Simulation summary

## Ca2CrN2 (space group C2/m, monoclinic)
r2SCAN meta-GGA results
volume per atom: 15.6 Å^3/atom

## Nb6MoRh (space group I4/mmm, tetragonal)
r2SCAN meta-GGA results
volume per atom: 17.1 Å^3/atom

## Rb3TaTe2Se2 (space group Fmm2)
r2SCAN+rVV10 results
volume per atom: 38.9 Å^3/atom

## Ni7Pd (space group Fm-3m, cubic)
r2SCAN meta-GGA results
volume per atom: 11.2 Å^3/atom

## Mn2RuSn (space group I-4m2, tetragonal)
r2SCAN meta-GGA results
volume per atom: 15.4 Å^3/atom

## C12H11CdN5O6 (space group P-1, triclinic)
r2SCAN+rVV10 results
volume per atom: 10.2 Å^3/atom

## BaAg3Sn2 (space group C2/m, monoclinic)
r2SCAN meta-GGA results
volume per atom: 25.9 Å^3/atom

## C6H2O2Cl4·3H2O (space group P-1, triclinic)
r2SCAN+rVV10 results
volume per atom: 11.1 Å^3/atom
observed: volume = 11.63 Å³/atom (115 K, diffraction)

## BaSrAg (space group I4mm)
r2SCAN meta-GGA results
volume per atom: 40.8 Å^3/atom

## Pd3Au3Te8 (space group R-3m, rhombohedral)
r2SCAN+rVV10 results
volume per atom: 26.6 Å^3/atom

## Mn2PtSb6 (space group P-31m)
r2SCAN meta-GGA results
volume per atom: 24.1 Å^3/atom

## V6FeAl (space group Amm2, orthorhombic)
r2SCAN meta-GGA results
volume per atom: 13.2 Å^3/atom